Simulation summary

Ga4SnS7 in Pc (under biaxial strain of -2% in the (001) plane) was studied in PBEsol, where its volume per atom equals 22.4 Å^3/atom. As measured, unstrained Ga4SnS7 (Pc) has a volume of 22.91 Å³/atom (293 K, diffraction).

Pd2Co7Y3 in R-3m was studied in PBEsol+DMFT, where its computed VBM–CBM gap equals 0.00 eV.

Sn8Si7C in R3m (under 2 GPa pressure) was studied in PBEsol, where its volume per atom equals 24.8 Å^3/atom.

C4H4Cl2 in P-1 was studied in HSE06+D3, where its computed VBM–CBM gap equals 3.69 eV.

Al2BaO4 in P6322 (under biaxial strain of -1.2% in the (0001) plane) was studied in MACE-MPA-0 (machine-learned potential), where its volume per atom equals 15.2 Å^3/atom. As measured, unstrained Al2BaO4 (P6322) has a volume of 14.88 Å³/atom (diffraction).

Al3Zn3Zr2 in Pmmm (under biaxial strain of -0.75% in the (100) plane) was studied in r2SCAN, where its unit cell dimension a equals 4.068 angstrom, its lattice parameter b equals 4.046 angstrom, its c-axis length equals 7.984 angstrom, its ρ equals 5.806 g/cm^3, its ⟨dNN⟩ equals 2.835 angstrom and its minimum first-shell distance around Zn equals 2.831 angstrom.

Within PBEsol, Ni4PdCo in C2/m is found to have a volume per atom of 11.2 Å^3/atom.

Hg3Cs3P2 in R-3m was studied in LDA, where its average DOS within approximately ±0.2 eV of the Fermi level equals 0.842 states/eV per atom.

Ni3Fe5Mn2 in P2/m was studied in MACE-MPA-0 (machine-learned potential) (remark: without LO-TO splitting), where its highest Γ-point phonon frequency equals 269 cm⁻¹.

MgSr2Te3 in P-3m1 (P-3m1-type order, 17% pairs of dissimilar atoms) was studied in AM05 (remark: doubtful: it includes the strain energy of another functional's geometry), where its energy difference ΔE with respect to the P-3m1 arrangement having 33% dissimilar-atom pairs equals 4.042 meV per atom.

palmierite-type Ba3Nb2O8 in R-3m was studied in r2SCAN, where its volume per atom equals 17.4 Å^3/atom. Measurements on it find a volume of 17.29 Å³/atom (diffraction).

Within M05-2X, high quartz (SiO2) ([0001] axis strained by +2.4%, remaining dimensions unchanged) is found to have a computed minimum direct energy gap of 10.78 eV. Measurements on unstrained SiO2 (P42/mnm) find an optical gap of 8.75 eV (single crystal, 290 K, optical absorption threshold).

CrZn2O4 in C2/c was studied in BLYP, where its magnetic moment equals 0.29 μB/atom.

Within WC, ZrBa6O8 in Fm-3m (+6.75% shear, axes [110] and [001]) is found to have a computed VBM–CBM gap of 2.44 eV.

MgZnSiAl2 in I4mm (+3% uniaxial strain parallel to [110]) was studied in vdW-DF2, where its average DOS within approximately ±0.2 eV of the Fermi level equals 0.323 states/eV per atom.

Hf3Te2Se in R32 was studied in optPBE-vdW (remark: without LO-TO splitting), where its highest Γ-point phonon frequency equals 190 cm⁻¹.

Sn2TiO4 in P42/mbc was studied in DD-RSH-CAM, where its computed VBM–CBM gap equals 2.25 eV. When it is measured, the optical gap is 1.5 eV (roughly, the onset of the photovoltage, at an unstated temperature, by surface photovoltage spectroscopy, on a powder).

Within optB88-vdW, Ni5Co in C2/m (under biaxial strain of +1% in the (001) plane) is found to have a magnetic moment of 0.79 μB/atom.

Within mBEEF, C16H12Se2 in P21/c is found to have a computed VBM–CBM gap of 1.79 eV.

Within G0W0+BSE, CdAgCsSe2 in I-4m2 (at the lattice parameters of CsAgCdTe2) is found to have a median optical transition energy of 4.822 eV.

Within HSE06+D3, PdZrHfS6 in P1 (under biaxial strain of -2% in the (010) plane) is found to have a computed minimum direct energy gap of 1.463 eV, an E(ε) − E(0) of 9.668 meV per atom and a mean biaxial stress (tension positive) of -3.680 GPa.

Within r2SCAN, GaFe4V3 in Pmmm (remark: doubtful) is found to have a volume per atom of 12.6 Å^3/atom.

ordered Mg0.5Cd0.5S in P3m1 was studied in PET-MAD-S 1.6 (machine-learned potential), where its volume per atom equals 24.0 Å^3/atom.

W2CrCN2 in I4/mmm was studied in PET-OMat-S (machine-learned potential), where its minimum optical phonon frequency ω_min at the Γ point (imaginary modes negative) equals -73.84 cm⁻¹.